First-principles data

With DFT-PBE, we obtain for cubic ordered Mg0.75Zn0.25O (space group Pm-3m) (+1% [110] uniaxial strain) a min. optical phonon freq. at Γ (imag. as negative) of 174.2 1/cm, an average ε∞ of 3.738 and a directionally averaged long-wavelength refractive index of 1.933.

Calculations on orthorhombic AlB3N4 (space group Imm2) (under 6 GPa) with GFN1-xTB (tight binding) yield a me* of 1.02 m_e.

With PET-OMat-S (machine-learned potential), we obtain for cubic InBi (space group Fm-3m) a volume per atom of 31.9 Å3/atom. Measurements on InBi (P4/nmm) find a volume of 29.88 Å³/atom (diffraction).

With DFT-PBEsol, we obtain for delta-WN a density of electronic states g(E) within roughly 0.2 eV on either side of the Fermi level of 0.503 states/eV per atom, a mean magnitude of the group velocity on the Fermi surface of 7.188 10⁵ m/s and a relative energy vs. the P63mc polymorph of 110.4 meV per atom.

Calculations on trigonal CuAlO2 (space group P3m1) with SevenNet-0 (machine-learned potential) yield an elastic stiffness c44 of 13.40 GPa.

Calculations on BiSbSe2I2 (space group Pmn21) (-0.75% biaxial strain in the (010) plane) with PBE+D3(BJ) yield an E(ε) − E(0) of 0.585 meV per atom and a half-trace of the in-plane stress tensor (compression negative) of -0.392 GPa.

Calculations on In2GaAlP4 (space group Cm) with PBE+D3 yield a ΔHf of -0.36 eV per atom.

Calculations on orthorhombic CsAuAgCl3 (space group Ama2) with PET-MAD-S 1.6 (machine-learned potential) yield a min. optical phonon freq. at Γ (imag. as negative) of -26.12 1/cm.

With PBE+D3(BJ), we obtain for TaPt3Se8 (space group P2/m) an a of 5.396 Å, a unit cell dimension b of 3.690 Å, a cell length c of 12.66 Å, a crystallographic density Dx of 9.207 g cm⁻³, a mean nearest-neighbor separation of 2.537 Å and a β (conventional cell) of 90.50 degrees.

With MACE-MPA-0+D3(BJ) (machine-learned potential), we obtain for anatase-type SnO2 a min. optical phonon freq. at Γ (imag. as negative) of 127.0 1/cm.

With PBE+U, we obtain for tetragonal Cs3Mn2F7 (space group I4/mmm) an a of 4.403 Å and a cell length c of 23.71 Å.

Calculations on triclinic In2Al2SbPAs2 (space group P1) (P1-type order, 67% pairs of dissimilar atoms) with DFT-r2SCAN yield a ΔHf of -0.42 eV per atom.

Calculations on trigonal InGaSc2N4 (space group P3m1) with PET-OMAD-S (machine-learned potential) yield a ΔHf of -1.00 eV per atom.

With DFT-r2SCAN, we obtain for ZnSe a volume per atom of 22.5 Å3/atom. Experiment gives ZnSe (F-43m) a volume of 22.55 Å³/atom (diffraction).

With SevenNet-0 (machine-learned potential), we obtain for beta-NiGa (-2% isotropic strain within the (110) plane) a min. optical phonon freq. at Γ (imag. as negative) of 164.8 1/cm.

Calculations on monoclinic SnGe3HfSiN8 (space group Pm) (+0.75% [100] uniaxial strain) with MACE-MPA-0 (machine-learned potential) yield a volume per atom of 13.7 Å3/atom.

With DFT-PBE, we obtain for rhombohedral In4Ga3P2As5 (space group R3m) (-1.2% isotropic strain within the (0001) plane) an E(ε) − E(0) of 2.937 meV per atom and a half-trace of the in-plane stress tensor (compression negative) of -1.464 GPa.

With PET-MAD-S 1.6 (machine-learned potential), we obtain for Sr2ZnMoO6 (space group Fm-3m) (remark: without LO-TO splitting) a highest Γ-point phonon frequency of 833 1/cm.

Calculations on monoclinic PtPd3SiGe3 (space group Pm) with DFT (LDA) yield a volume per atom of 15.4 Å3/atom.

Calculations on cubic K2SiF6 (space group Fm-3m) (-0.8% [001] uniaxial strain) with PBE+D3 (remark: doubtful) yield a mh* (harmonic average over directions) of 5.517 m_e.

With RPBE, we obtain for WC-type MoC (under 3 GPa) a min. optical phonon freq. at Γ (imag. as negative) of 525.9 1/cm.

Calculations on tetragonal Ca2CuO2Cl2 (space group I4/mmm) (+2% isotropic strain within the (001) plane) with DFT (LDA) yield a density of electronic states g(E) within roughly 0.2 eV on either side of the Fermi level of 0.136 states/eV per atom and an E(ε) − E(0) of 8.018 meV per atom.

Calculations on rutile TiO2 with PET-OMat-S (machine-learned potential) yield a min. optical phonon freq. at Γ (imag. as negative) of -117.7 1/cm.

Calculations on orthorhombic TiTaW6 (space group Pmmm) (+1.6% biaxial strain in (001), no Poisson relaxation) with DFT-r2SCAN yield a density of electronic states g(E) within roughly 0.2 eV on either side of the Fermi level of 0.547 states/eV per atom, an E(ε) − E(0) of 15.44 meV per atom and a half-trace of the in-plane stress tensor (compression negative) of 9.560 GPa.